| crystal | symmetry | case | theory | theoretical direct band gap [eV] | experimental value |
|---|---|---|---|---|---|
| Ga1 La1 O3 | P6_3/mmc | - | LDA | 2.653 | Ga1 La1 O3 (Pnma): band gap = 4.4 eV |
| LiNbO3-type MgTiO3 | - | - | SOGGA11-X | 7.517 | MgTiO3 (geikielite, R-3): band gap = 3.7 eV |
| PbBiO2F | P21/m | -0.75% uniaxial strain along [001] | DD-r2SCANH | 4.205 | - |
| AgTlGeF6 | P312 | -4.5% biaxial strain in the (0001) plane | DD-r2SCANH | 7.796 | - |
| Al2 As3 In1 | P3m1 | - | HSE | 1.668 | - |
| F6 Ga1 Li1 Rb2 | Fm-3m | - | GGA-PBEsol | 6.302 | - |
| ferroelectric LiTaO3 | - | +3% strain along [0001], no Poisson relaxation | HSE | 4.831 | unstrained LiTaO3 (R3c): smallest direct gap = 4.9 eV (298 K) |
| orthorhombic ZnSiN2 | Pna21 | -0.5% biaxial strain in the (001) plane | HSE | 5.232 | - |
| K1 La2 Nb1 O6 | C2/m | - | PBE0 | 6.052 | - |
| Al1 As1 In1 P1 | Pmm2 | -1.5% uniaxial deformation along [001] | r²SCAN | 1.362 | - |
| Li2ZnSiTe4 | I-42m | - | r²SCAN | 1.336 | - |
| Al1 As1 In3 P3 | Amm2 | biaxial ε∥ = -2.4%, (010) plane | DD-RSH-CAM | 1.747 | - |